Within r2SCAN+rVV10, strontium indium sulfide (SrIn₂S₄) (#66) is found to have a volume of 26 Å³ per atom. Experiment gives SrIn2S4 (Fddd) a volume of 25.66 Å³/atom (diffraction).
CaYAlGeO6 (Pc) was studied in HSE06, where its volume equals 10 Å³ per atom.
Within HSE06, SrCu₂O₄ (#128) is found to have a volume of 14 Å³ per atom.
Li2Si2O3Se2 (P2) was studied in r²SCAN, where its volume equals 19 Å³ per atom.
Mg2Cr3N5 (Cmc21) was studied in r²SCAN, where its volume equals 12 Å³ per atom.
Within r²SCAN, L21 Ru₂HfAl is found to have a volume of 15 Å³ per atom.
La₁₂TiPd₁₂Sn₁₁ (#38) was studied in r²SCAN, where its volume equals 24 Å³ per atom.
calcium pyroniobate (Ca₂Nb₂O₇) (#227) was studied in r²SCAN, where its volume equals 13 Å³ per atom. In experiments on it, the volume is 12.56 Å³/atom (diffraction).
Within HSE06, scandium zirconate (Sc₄Zr₃O₁₂) (#146) is found to have a volume of 12 Å³ per atom.
Th₃GeO₈ (#121) was studied in HSE06, where its volume equals 14 Å³ per atom.
Ba₂Al₂SnGeN₆ (#4) was studied in HSE06, where its volume equals 15 Å³ per atom.
Within r2SCAN+rVV10, KPd₂InGe (#129) is found to have a volume of 22 Å³ per atom.
Within r²SCAN, LiMgHf₂B₆ (#11) is found to have a volume of 11 Å³ per atom.
Within r²SCAN, Rb₃Sc₈S₁₂ (#12) is found to have a volume of 22 Å³ per atom.
Mg₄TeSe₃ (#129) was studied in r2SCAN+rVV10, where its volume equals 22 Å³ per atom.
Within r²SCAN, ScMoGe (#139) is found to have a volume of 18 Å³ per atom.
Mg3Zn5Hf4O16 (P2) was studied in revTPSS, where its volume equals 12 Å³ per atom.
Ra2CeOsO6 (Fm-3m) was studied in r2SCAN+U, where its volume equals 16 Å³ per atom.
TaMo₂Sn (#129) (treated as non-magnetic) was studied in r²SCAN, where its volume equals 18 Å³ per atom.
Ba₃Ti₂Nb₂O₁₂ (#160) was studied in HSE06, where its volume equals 14 Å³ per atom.
Within r²SCAN, LuMgScTiO₆ (#148) is found to have a volume of 11 Å³ per atom.
Within r²SCAN, LiMgHf2B5 (R3m) is found to have a volume of 12 Å³ per atom.
BiAl2O3F3 (P31m) was studied in r2SCAN+rVV10, where its volume equals 12 Å³ per atom.
Nb2N3 (Pnma) was studied in r²SCAN, where its volume equals 10 Å³ per atom.
Within r2SCANh, Na₂Zn₇Sn₂As₈ (#115) is found to have a volume of 22 Å³ per atom.
Ag₄SnGe₃P₄H₁₂I₈Br₄ (#1) was studied in HSE06, where its volume equals 28 Å³ per atom.
NiAl₃V₄O₁₆ (#1) was studied in r2SCAN+U, where its volume equals 12 Å³ per atom.
NaCd₂₆Se₂₆At (#216) was studied in HSEsol, where its volume equals 28 Å³ per atom.
Sc3Ru2Si3 (Cmcm) was studied in r²SCAN, where its volume equals 17 Å³ per atom.
Cu7InAl6O14 (P63/m) was studied in r²SCAN, where its volume equals 10 Å³ per atom.
Within r²SCAN, LiNb₂O₄H (#166) is found to have a volume of 9 Å³ per atom.
Ac2Ti2O7 (Fd-3m) was studied in r2SCAN+U, where its volume equals 14 Å³ per atom.